First-principles data

| formula | space group | functional | V/N [Å³ per atom] | experiment |
|---|---|---|---|---|
| B2 TmZn | - | DFT-PBE | 21.8 | volume = 21.70 Å³/atom (diffraction) |
| cubic B6 Yb1 | Pm$\bar{3}$m, #221 | PBE0 | 10.1 | - |
| rhombohedral Bi1 S2 Tl1 | R$\bar{3}$m, #166 | DFT (LDA) | 25.2 | volume = 26.59 Å³/atom (295 K, diffraction) |
| Sn2Ta2O7 | Fd-3m | vdW-DF-cx | 13.6 | volume = 13.08 Å³/atom (diffraction) |